First-principles data

1. ordered Rb₀.₅Li₀.₅TaO₃ (R32): DFT-PBEsol theoretical density 7.363 g/cm3, average nearest-neighbor distance ⟨dNN⟩ 2.109 Å, unit-cell parameter a 5.577 Å, c lattice constant 13.82 Å, average Rb-site bond length (3 nearest neighbors) 2.693 Å
2. antiperovskite Fe₃RhN, -0.5% biaxial strain in the (001) plane: DFT-PBE theoretical density 8.342 g/cm3, average nearest-neighbor distance ⟨dNN⟩ 2.076 Å, shortest Fe–neighbor distance in the first coordination shell 1.914 Å, longest Fe bond length in the first coordination shell 1.932 Å, out-of-plane strain normal to (001) 0.412 %
3. Cs2PdI6 (Fm-3m), -2% uniaxial strain along [110]: DFT-PBEsol theoretical density 5.434 g/cm3, average nearest-neighbor distance ⟨dNN⟩ 2.950 Å, shortest Pd–neighbor distance in the first coordination shell 2.685 Å, longest Pd bond length in the first coordination shell 2.689 Å, average lateral strain 0.709 %
4. RbCeOSe (Pmm2): DFT-PBEsol theoretical density 4.366 g/cm3, average nearest-neighbor distance ⟨dNN⟩ 2.545 Å, unit-cell parameter a 3.953 Å, lattice parameter b 5.419 Å, c lattice constant 5.691 Å, average Ce-site bond length (2 nearest neighbors) 2.185 Å
5. HfNbGe₂O₈ (P4̄m2): DFT-PBE theoretical density 6.894 g/cm3, average nearest-neighbor distance ⟨dNN⟩ 1.955 Å, unit-cell parameter a 3.489 Å, c lattice constant 10.78 Å, average Ge-site bond length (4 nearest neighbors) 1.962 Å
6. Ba₂BiTaO₆ (P2₁/c): DFT-PBEsol theoretical density 8.206 g/cm3, average nearest-neighbor distance ⟨dNN⟩ 2.182 Å, unit-cell parameter a 8.703 Å, lattice parameter b 5.948 Å, c lattice constant 5.946 Å, lattice parameter β (conventional cell) 90.20 °
7. ordered AlP₀.₈₇₅As₀.₁₂₅ (R3): DFT-PBEsol theoretical density 2.785 g/cm3, average nearest-neighbor distance ⟨dNN⟩ 2.342 Å, unit-cell parameter a 9.489 Å, c lattice constant 11.64 Å, average Al-site bond length (4 nearest neighbors) 2.402 Å
8. BaMn₂As₂ (I4/mmm): DFT-PBE (remark: not the ground state) theoretical density 6.435 g/cm3, average nearest-neighbor distance ⟨dNN⟩ 2.607 Å, unit-cell parameter a 3.898 Å, c lattice constant 13.48 Å, average Mn-site bond length (4 nearest neighbors) 2.416 Å; vs expt.: a = 4.169, c = 13.473 Å (tetragonal ThCr2Si2-type, single crystal, 293 K, single-crystal x-ray diffraction)
9. In₆AlBN₈ (P4̄2m): DFT-PBEsol theoretical density 6.585 g/cm3, average nearest-neighbor distance ⟨dNN⟩ 1.918 Å, unit-cell parameter a 4.726 Å, c lattice constant 9.470 Å, average Al-site bond length (4 nearest neighbors) 1.918 Å
10. HfSiO₄ (P2): DFT-PBEsol theoretical density 4.865 g/cm3, average nearest-neighbor distance ⟨dNN⟩ 1.714 Å, unit-cell parameter a 5.848 Å, lattice parameter b 5.574 Å, c lattice constant 8.660 Å, lattice parameter β (conventional cell) 101.0 °; vs expt.: HfSiO4 (hafnon, zircon type, I41/amd): density = 7 g/cm³
11. Nb₄Pb₄C₅Ge₃ (P3m1): rev-vdW-DF2 theoretical density 7.744 g/cm3, average nearest-neighbor distance ⟨dNN⟩ 2.330 Å, unit-cell parameter a 3.628 Å, c lattice constant 27.82 Å, average Nb-site bond length (4 nearest neighbors) 2.326 Å
12. MgSe (P63mc): DFT-PBE theoretical density 3.187 g/cm3, average nearest-neighbor distance ⟨dNN⟩ 2.594 Å, unit-cell parameter a 4.243 Å, c lattice constant 20.71 Å, average Se-site bond length (4 nearest neighbors) 2.595 Å; vs expt.: MgSe (rock salt, Fm-3m): density = 4.2 g/cm³
13. CoAg (P3m1): DFT-PBEsol theoretical density 10.14 g/cm3, average nearest-neighbor distance ⟨dNN⟩ 2.522 Å, unit-cell parameter a 2.679 Å, c lattice constant 8.793 Å, average Ag-site bond length (12 nearest neighbors) 2.756 Å
14. Cs₂PbBrI₅ (I4mm): DFT-PBEsol theoretical density 5.167 g/cm3, average nearest-neighbor distance ⟨dNN⟩ 3.158 Å, unit-cell parameter a 8.054 Å, c lattice constant 11.77 Å, average Pb-site bond length (6 nearest neighbors) 2.934 Å
15. YAl5N6 (P-3m1): DFT-r2SCAN theoretical density 4.613 g/cm3, average nearest-neighbor distance ⟨dNN⟩ 2.077 Å, unit-cell parameter a 2.964 Å, c lattice constant 14.57 Å, average Al-site bond length (6 nearest neighbors) 2.062 Å
16. ScInGa₂S₆ (R3): DFT-PBEsol theoretical density 4.159 g/cm3, average nearest-neighbor distance ⟨dNN⟩ 2.432 Å, unit-cell parameter a 6.298 Å, c lattice constant 17.14 Å, average S-site bond length (4 nearest neighbors) 2.529 Å
17. SrPt₃O₆ (Cmmm): DFT-PBEsol theoretical density 10.43 g/cm3, average nearest-neighbor distance ⟨dNN⟩ 2.038 Å, unit-cell parameter a 7.295 Å, lattice parameter b 10.31 Å, c lattice constant 3.253 Å, average Sr-site bond length (8 nearest neighbors) 2.490 Å
18. Ba₂SrPb₃O₉ (Pm): DFT-PBEsol theoretical density 8.000 g/cm3, average nearest-neighbor distance ⟨dNN⟩ 2.260 Å, unit-cell parameter a 4.296 Å, lattice parameter b 4.264 Å, c lattice constant 12.78 Å, lattice parameter β (conventional cell) 90.74 °
19. ordered In₀.₇₅Ga₀.₂₅S (P3m1): PBE+D3(BJ) theoretical density 4.519 g/cm3, average nearest-neighbor distance ⟨dNN⟩ 2.489 Å, unit-cell parameter a 3.802 Å, c lattice constant 15.92 Å, average S-site bond length (3 nearest neighbors) 2.489 Å
20. PtCo2Si6 (Immm): DFT-PBE theoretical density 6.373 g/cm3, average nearest-neighbor distance ⟨dNN⟩ 2.346 Å, unit-cell parameter a 3.850 Å, lattice parameter b 5.650 Å, c lattice constant 11.53 Å, average Pt-site bond length (8 nearest neighbors) 2.498 Å
21. Pb₂ZrRuO₆ (Fm3̄m): DFT-PBEsol theoretical density 8.928 g/cm3, average nearest-neighbor distance ⟨dNN⟩ 2.148 Å, unit-cell parameter a 8.056 Å, average Ru-site bond length (6 nearest neighbors) 1.959 Å
22. MgPt (P2₁3), -1.5% biaxial strain in the (001) plane: DFT-PBE theoretical density 11.20 g/cm3, average nearest-neighbor distance ⟨dNN⟩ 2.661 Å, shortest Pt–neighbor distance in the first coordination shell 2.661 Å, longest Pt bond length in the first coordination shell 2.789 Å, out-of-plane strain normal to (001) 1.777 %
23. ordered In₀.₂₅Ga₀.₂₅Al₀.₅P (R3m): DFT-PBEsol theoretical density 3.492 g/cm3, average nearest-neighbor distance ⟨dNN⟩ 2.379 Å, unit-cell parameter a 3.932 Å, c lattice constant 38.61 Å, average P-site bond length (4 nearest neighbors) 2.411 Å
24. LaTiO₂Te (P4/mmm): DFT-r2SCAN theoretical density 6.152 g/cm3, average nearest-neighbor distance ⟨dNN⟩ 2.380 Å, unit-cell parameter a 4.179 Å, c lattice constant 5.353 Å, average Te-site bond length (2 nearest neighbors) 2.677 Å